Simulation summary

| compound | symmetry | system | measured | method | result |
|---|---|---|---|---|---|
| MoZrTi2Se8 | P2/m | - | - | HSEsol | theoretical VBM–CBM gap 0.0 eV |
| Pd3Mo | R-3m | - | - | DFT (LDA) | theoretical VBM–CBM gap 0.0 eV |
| RhMoTi2 | Pm-3m | - | - | vdW-DF3-opt1 | mean atomic volume 15 Å³/atom |
| MnGa2Se4 | I-4 | +0.5% uniaxial strain along [001] | unstrained MnGa2Se4 (I-4): ordered moment = 4.8 μB (for Mn, neutron powder diffraction at 4.2 and 3 K) | DFT (LDA) | largest atomic spin magnetic moment 4.241 μ_B |
| MgNa2H4 | I4/mmm | - | - | MACE-MPA-0 (machine-learned potential) | mean atomic volume 12 Å³/atom |
| PtCoIr2Si2 | P3m1 | - | - | PET-OMat-S (machine-learned potential) | c44 74.51 GPa; Hill-averaged Poisson ratio 0.402; longitudinal sound velocity v_l (polycrystalline) 4.452 km/s; polycrystalline transverse sound velocity 1.805 km/s; Debye characteristic temperature from elastic data 255.4 K |
| ordered RbK0.25Na0.25Li0.5Te | I-42m | - | - | WC | m_e* 0.23 m_e |
| AlCoRuTa | Pmmm | - | - | DFT-PBEsol | formation energy from the elements -0.5 eV/atom |
| ordered Mg0.25Cd0.75S0.625Se0.375 | P3m1 | - | - | r2SCANh | theoretical smallest direct gap 1.955 eV |
| HfV3 | P4/nmm | - | - | DFT-PBEsol | near-Fermi-level density of states (DOS, window half-width ≈ 0.2 eV) 1.512 states/eV per atom |
| NiTi3S6 | R-3 | -0.8% (0001) biaxial strain | - | BEEF-vdW | near-Fermi-level density of states (DOS, window half-width ≈ 0.2 eV) 0.389 states/eV per atom; strain energy E_s 1.359 meV/atom; mean in-plane stress (negative in compression) -1.411 GPa |
| SrCaAu2Si2 | P-3m1 | - | - | DFT (LDA) | near-Fermi-level density of states (DOS, window half-width ≈ 0.2 eV) 0.665 states/eV per atom |